Computed values

Calculations on Ba2SrWO6 [C2/m] with DD-RSH-CAM with spin-orbit coupling yield a computed band gap of 5.60 eV.
With r2SCAN, we obtain for CaAu$_{6}$Bi$_{2}$ [P3m1, no. 156] a computed band gap of 0.00 eV.
Calculations on DyAgO$_{2}$ [R-3m, no. 166] with HSE06 (remark: 4f levels left out) yield a computed band gap of 3.74 eV.
With HSE06, we obtain for CuTaO$_{3}$ [R-3c, no. 167] a computed band gap of 2.20 eV. In the lab, it shows a band gap of 2.23 eV (powder, diffuse reflectance).
With r²SCAN+U+rVV10, we obtain for Na3MoO4 [Pmn21] a computed band gap of 1.65 eV.
With r²SCAN+U, we obtain for ZnPt$_{3}$O$_{6}$ [Cmmm, no. 65] a computed band gap of 0.55 eV.
With r2SCAN, we obtain for La2Pd5Ga3 [P-4m2] a computed band gap of 0.00 eV.
With DD-RSH-CAM with spin-orbit coupling, we obtain for scheelite-type CaMoO$_{4}$ [I4$_{1}$/a, no. 88] a computed band gap of 6.41 eV. Experimentally, it has a band gap of 4.76 eV (single crystal, optical absorption edge).
Calculations on InSb$_{3}$Se$_{6}$ [P2$_{1}$/m, no. 11] with r²SCAN+rVV10 yield a computed band gap of 0.36 eV.
With HSE06, we obtain for Pb$_{2}$Bi$_{2}$O$_{2}$S$_{3}$ [C2/m, no. 12] a computed band gap of 1.56 eV.
Calculations on V$_{7}$Co [Im-3m, no. 229] with r2SCAN yield a computed band gap of 0.00 eV.
With HSE06, we obtain for Bi$_{2}$Te$_{3}$ [C2/m, no. 12] a computed band gap of 0.54 eV. Experiment gives Bi2Te3 (rhombohedral tetradymite, R-3m) a band gap of 0.17 eV.
Calculations on Lu$_{2}$MnSe$_{4}$ spinel with HSE06 yield a computed band gap of 2.17 eV.
With r2SCAN, we obtain for Ca$_{5}$Ga$_{6}$O$_{14}$ [Cmc2$_{1}$, no. 36] a computed band gap of 3.83 eV.
With HSE06, we obtain for AgHg$_{2}$GaSe$_{4}$ [Cm, no. 8] a computed band gap of 0.43 eV.
Calculations on Nb$_{3}$WTe$_{2}$S$_{6}$ [Imm2, no. 44] with rev-vdW-DF2 yield a computed band gap of 0.00 eV.